In the lab, Ba2 Ge2 O7 Zn1 (P-421m) shows a refractive index of 1.764 (at 589 nm, greatest principal value).
Q: What does HSE06 give for Ba2 Ge2 O7 Zn1 (space group P-421m)?
A: The electronic permittivity is 2.98, the refractive index is 1.73, the birefringence is 0.013, the reflectance below the gap is 0.071 and the electronic polarisability is 18.5 Å³ per formula unit.

Task: estimate the r²SCAN result for Ba2 Cu1 O4 Sc1 (space group P4/mmm).
Answer: electronic permittivity 4.45, ionic permittivity 13.9, refractive index 2.11, birefringence 0.007, reflectance below the gap 0.127 and electronic polarisability 17.3 Å³ per formula unit

Q: What does r²SCAN give for Ga2 O8 Sb1 Ta1 (space group Cmmm)?
A: The electronic permittivity is 4.42, the ionic permittivity is 19.1, the refractive index is 2.10, the birefringence is 0.224, the reflectance below the gap is 0.126 and the electronic polarisability is 16.5 Å³ per formula unit.

Measurements on CoF2 (P42/mnm) find a refractive index of 1.547 (at 589 nm, greatest principal value). Measurements on CoF2 (rutile, P42/mnm) find an electronic permittivity of 2.25 (single crystal, in the basal plane, 300 K, infrared reflectivity).
Q: What does r²SCAN+U and HSE06 give for PdF2-type CoF2?
A: The electronic permittivity is 2.55, the ionic permittivity is 7.11, the refractive index is 1.60, the birefringence is 0.000, the reflectance below the gap is 0.053 and the electronic polarisability is 2.62 Å³ per formula unit.

Q: What does HSE06 give for α-Zr2O(PO4)2 (space group C2/m)?
A: The electronic permittivity is 3.07, the refractive index is 1.75, the birefringence is 0.033, the reflectance below the gap is 0.075 and the electronic polarisability is 16.9 Å³ per formula unit.

Q: What does HSE06 give for Al3 Cl12 Dy1 (space group P3112)?
A: The electronic permittivity is 2.46, the refractive index is 1.57, the birefringence is 0.017, the reflectance below the gap is 0.049 and the electronic polarisability is 36.8 Å³ per formula unit.

Q: What does r²SCAN+U and HSE06 give for O6 Ta2 V1 (space group P-31m) (remark: has imaginary modes)?
A: The electronic permittivity is 4.72, the refractive index is 2.17, the birefringence is 0.272, the reflectance below the gap is 0.137, the electronic polarisability is 14.0 Å³ per formula unit and the highest polar longitudinal frequency is 718 cm-1.

Task: estimate the r²SCAN result for CaO3 (space group Aea2).
Answer: electronic permittivity 3.01, ionic permittivity 5.79, refractive index 1.73, birefringence 0.072, reflectance below the gap 0.072 and electronic polarisability 4.61 Å³ per formula unit

Q: What does r²SCAN+U and HSE06 give for MgVO3 (space group Pnma)?
A: The electronic permittivity is 5.68, the refractive index is 2.38, the birefringence is 0.163, the reflectance below the gap is 0.167, the electronic polarisability is 6.93 Å³ per formula unit and the highest polar longitudinal frequency is 867 cm-1.

In the lab, LaAlO3 (R-3c) shows a refractive index of 2 (at 1240 nm, spectroscopic ellipsometry). In the lab, LaAlO3 (phase not stated) shows an electronic permittivity of 4.
Task: estimate the HSE06 result for LaAlO3 (space group I4/mcm).
Answer: electronic permittivity 4.18, refractive index 2.04, birefringence 0.021, reflectance below the gap 0.118 and electronic polarisability 6.70 Å³ per formula unit

Task: estimate the HSE06 result for BiMnO(PO4) (space group P21/c).
Answer: electronic permittivity 3.56, refractive index 1.89, birefringence 0.066, reflectance below the gap 0.094 and electronic polarisability 11.8 Å³ per formula unit

Task: estimate the r²SCAN and r²SCAN+rVV10 result for I6 O1 Sr4 (space group P63mc).
Answer: electronic permittivity 3.92, ionic permittivity 5.12, refractive index 1.98, birefringence 0.001, reflectance below the gap 0.108 and electronic polarisability 45.0 Å³ per formula unit

Q: What does r²SCAN and HSE06 give for Co1 O2 Rb3 (space group Pnma)?
A: The electronic permittivity is 3.31, the ionic permittivity is 5.25, the refractive index is 1.82, the birefringence is 0.077, the reflectance below the gap is 0.085 and the electronic polarisability is 15.2 Å³ per formula unit.

Experiment gives O6 Sb2 W1 (tungstibite, P21212) a refractive index of 2.4 (single crystal, at 589 nm, middle principal value).
Task: estimate the r²SCAN result for O6 Sb2 W1 (space group P-1).
Answer: electronic permittivity 5.39, ionic permittivity 33.1, refractive index 2.32, birefringence 0.227, reflectance below the gap 0.158 and electronic polarisability 18.2 Å³ per formula unit

Q: What does r²SCAN give for O6 P2 Pt1 (space group Pmna)?
A: The electronic permittivity is 3.01, the ionic permittivity is 1.62, the refractive index is 1.74, the birefringence is 0.187, the reflectance below the gap is 0.072 and the electronic polarisability is 11.7 Å³ per formula unit.

Q: What does r²SCAN+U and HSE06 give for Cr1 Fe1 O8 V2 (space group C2/m)?
A: The electronic permittivity is 4.77, the ionic permittivity is 7.57, the refractive index is 2.18, the birefringence is 0.010, the reflectance below the gap is 0.138 and the electronic polarisability is 19.1 Å³ per formula unit.

Q: What does HSE06 give for H1 Ho1 Se1 (space group P-6m2)?
A: The electronic permittivity is 7.70, the refractive index is 2.77, the birefringence is 0.007, the reflectance below the gap is 0.221 and the electronic polarisability is 8.03 Å³ per formula unit.

Q: What does HSE06 give for Ca1 Cr2 O8 Sr1 (space group I-4m2)?
A: The electronic permittivity is 3.15, the refractive index is 1.78, the birefringence is 0.103, the reflectance below the gap is 0.078 and the electronic polarisability is 17.4 Å³ per formula unit.

Task: estimate the HSE06 result for Hg1 Mg3 Se4 (space group P-43m).
Answer: electronic permittivity 5.17, refractive index 2.27, birefringence 0.000, reflectance below the gap 0.151 and electronic polarisability 29.7 Å³ per formula unit

Task: estimate the HSE06 result for BaSr4Ti5O15 (space group P4/mmm).
Answer: electronic permittivity 5.15, refractive index 2.27, birefringence 0.000, reflectance below the gap 0.151 and electronic polarisability 41.9 Å³ per formula unit

Task: estimate the HSE06 result for IrPTe (space group P213).
Answer: electronic permittivity 14.8, refractive index 3.85, birefringence 0.000, reflectance below the gap 0.345 and electronic polarisability 10.9 Å³ per formula unit

Task: estimate the r²SCAN result for Lu2 O6 W1 (space group P212121).
Answer: electronic permittivity 4.46, ionic permittivity 13.6, refractive index 2.11, birefringence 0.036, reflectance below the gap 0.128 and electronic polarisability 14.3 Å³ per formula unit

Task: estimate the r²SCAN result for BeSiP2 (space group I-42d).
Answer: electronic permittivity 8.68, ionic permittivity 1.17, refractive index 2.95, birefringence 0.018, reflectance below the gap 0.243 and electronic polarisability 11.5 Å³ per formula unit

Q: What does r²SCAN+U+rVV10 and PBEsol+U give for Fe1 I3 Tl1 (space group Pnma)?
A: The electronic permittivity is 6.62, the ionic permittivity is 9.26, the refractive index is 2.57, the birefringence is 0.050, the reflectance below the gap is 0.194 and the electronic polarisability is 26.2 Å³ per formula unit.

Task: estimate the r²SCAN and r²SCAN+rVV10 result for Bi4 Ge1 S7 (space group P-3m1) (remark: has imaginary modes).
Answer: electronic permittivity 13.1, refractive index 3.62, birefringence 0.913, reflectance below the gap 0.322, electronic polarisability 57.5 Å³ per formula unit and highest polar longitudinal frequency 271 cm-1

Experiment gives ZnAs2O4 (P21/c) a refractive index of 1.88 (leiteite, single crystal, at 589 nm, middle principal value).
Task: estimate the r²SCAN and r²SCAN+rVV10 result for ZnAs2O4 (space group P21/c).
Answer: electronic permittivity 3.83, ionic permittivity 4.06, refractive index 1.96, birefringence 0.115, reflectance below the gap 0.105 and electronic polarisability 11.4 Å³ per formula unit

Q: What does r²SCAN give for PbCdOCl2 (space group P21/c)?
A: The electronic permittivity is 4.04, the ionic permittivity is 9.45, the refractive index is 2.01, the birefringence is 0.028, the reflectance below the gap is 0.113 and the electronic polarisability is 13.8 Å³ per formula unit.

Q: What does r²SCAN give for Au1 Ir1 S2 (space group R-3m)?
A: The electronic permittivity is 10.8, the ionic permittivity is 0.29, the refractive index is 3.29, the birefringence is 0.137, the reflectance below the gap is 0.285 and the electronic polarisability is 14.1 Å³ per formula unit.

Task: estimate the HSE06 result for Gd2 O7 V2 (space group P-1).
Answer: electronic permittivity 4.28, refractive index 2.07, birefringence 0.098, reflectance below the gap 0.121 and electronic polarisability 17.8 Å³ per formula unit

Task: estimate the HSE06 result for Ba1 O3 Sn2 (space group C2/c).
Answer: electronic permittivity 5.13, refractive index 2.27, birefringence 0.127, reflectance below the gap 0.150 and electronic polarisability 17.4 Å³ per formula unit

Q: What does HSE06 give for double perovskite Na2LiAlH6?
A: The electronic permittivity is 3.35, the refractive index is 1.83, the birefringence is 0.000, the reflectance below the gap is 0.086 and the electronic polarisability is 10.1 Å³ per formula unit.

Task: estimate the HSE06 result for Cu1 Dy3 Ge1 S7 (space group P63).
Answer: electronic permittivity 6.70, refractive index 2.59, birefringence 0.030, reflectance below the gap 0.196 and electronic polarisability 38.1 Å³ per formula unit